Computed values

compound  symmetry  case  observed  method  V/N [A^3/atom]
Bi1 Mn1 O6 Sb1  P312  -  -  HISS  12.5
Hf2TaSe4Te2  P3m1  -  -  rVV10  26.5
hexagonal MnCoGe  P63/mmc  +3% uniaxial strain along [11-20]  -  PBEsol  11.9
Mo1 N3 Sc1  Ama2  -  -  PBEsol  12.8
RuNi8  I4/mmm  -  -  PBEsol  10.8
Al1 N5 Sc2 Y2  R3m  -  -  HSE06  11.9
Co2 P2 Ti1  P-3m1  -  -  HSE06  12.5
Cu6 Ta1 V1 Zn4  I4/mmm  -  -  SOGGA  12.6
Pt1 Sc1 Zn1  Cmcm  -  -  rMS-RPBEl  17.3
LiZnSb  F-43m  -  -  rVV10  22.3
Al1 As1 Ga1 Sb1  R3m  biaxial ε_∥ = -1%, (0001) plane  -  optB88-vdW  27.1
chalcopyrite CuAlS2  I-42d  at 4 GPa  CuAlS2 (I-42d) at ambient pressure: volume 18.57 Å³/atom (diffraction)  PET-MAD-S 1.6 (machine-learned potential)  17.6
Ba1 Ca1 Ni1  P21/m  +2% [100] uniaxial strain  -  GAM  36.4
Al3 As2 In1 P2  Pmm2  -  -  PBEsol  22.8
Co1 Cu1 Hf1 Si2  I-4m2  -  -  PBEsol  13.4
Al1 Ga1 P2  C2/m  under 1 GPa pressure  -  r²SCAN  20.5
Mg6SeTe5  R3  -  -  MACE-MPA-0+D3(BJ) (machine-learned potential)  31.7
Te6 Ti1 Zr2  R-3  -  -  BEEF-vdW  31.0
CsKAgSb  Ama2  -  -  r²SCAN  38.9
AgIn2GaF6  P-3m1  -  -  PBEsol  18.5
α-stannous sulfide  -  -  volume 24.19 Å³/atom (diffraction)  HSE06  25.3
L12 TiPd3  -  biaxial ε_∥ = -2%, (001) plane  unstrained TiPd3 (Pm-3m): volume 13.94 Å³/atom (diffraction)  revTPSS  14.2
Hg1 Mg3 S4  P-43m  biaxial ε_∥ = +1%, (110) plane  -  r²SCAN  23.7
PbTe (lead monotelluride)  P63/mmc  biaxial ε_∥ = +1.2%, (11-20) plane  unstrained PbTe (Fm-3m): volume 33.60 Å³/atom (diffraction)  TM  34.6
Cu3P2 (tricopper diphosphide)  P-4m2  -  -  HSEsol  13.5
Ba1 Cu1 Pt1 Zn1  R3m  -  -  r2SCAN+SOC  23.0
Ca1 Ge2 Y1 Zn2  P-3m1  -  -  PET-OMat-S (machine-learned potential)  21.4
Be1 N1 Na1  Cmce  -  -  r²SCAN  10.7
ZrSn3S7Se  P3m1  -  -  r2SCAN+rVV10  23.4
As1 B2 P1  I-42d  -  -  r²SCAN  12.6
Cu1 Ga1 Rh1 Ti1  F-43m  biaxial ε_∥ = -1.2%, (111) plane  -  PET-OMat-S (machine-learned potential)  14.0
Al3 Co1 Ti2  R-3m  under 8 GPa pressure  -  SevenNet-l3i5 (machine-learned potential)  14.0